L12 Ni$_3$Ge; LDA; atomic volume 10.7 Å^3/atom
NaP$_2$BiSe$_6$ in P2$_1$, #4; PET-OMat-S (machine-learned potential) (remark: without LO-TO splitting); highest Γ-point phonon frequency 478 cm-1
CSi$_3$ in P-4m2, #115; LDA (remark: without LO-TO splitting); highest Γ-point phonon frequency 639 cm-1
ZrW$_2$TaSi$_8$ in C222, #21; r2SCAN; formation energy -0.30 eV/atom
Co$_4$HfNbSi$_4$ in Cmmm, #65, (010) in-plane biaxial strain of +1.6%; PBE+SOC; DOS within ~0.2 eV of E$_F$ 0.588 states/eV per atom
CdZnO$_2$ in P3m1, #156, (0001) in-plane biaxial strain of -0.5%; SCAN; atomic volume 13.9 Å^3/atom
LaScBr$_4$Cl$_2$ in Pm, #6, -0.75% [001] uniaxial strain; PBEsol; theoretical band gap 2.31 eV
1T-SnSe2 in P-3m1; GW (G0W0@LDA); theoretical band gap 0.77 eV; vs experiment: band gap = 1.0 eV (1T layered hexagonal (trigonal), optical absorption)
La$_2$FeScO$_6$ in P4/mmm, #123, 20 GPa; r2SCAN; DOS within ~0.2 eV of E$_F$ 0.316 states/eV per atom; spin polarization ratio near the Fermi energy -78.49 %; maximum site-projected spin moment 2.027 Bohr magnetons
NbMoSe3S in P3m1, +3% biaxial strain in the (0001) plane, other dimensions held; r2SCAN+rVV10; N(E$_F$) 0.521 states/eV per atom
WO$_2$Br in P4/mmm, #123; PBE; DOS within ~0.2 eV of E$_F$ 0.445 states/eV per atom; mean magnitude of the group velocity on the Fermi surface 5.837 10⁵ m/s
B$_8$N$_6$PAs in Pmm2, #25; PET-MAD-S 1.6+D3(BJ) (machine-learned potential) (remark: without LO-TO splitting); highest Γ-point phonon frequency 1605 cm-1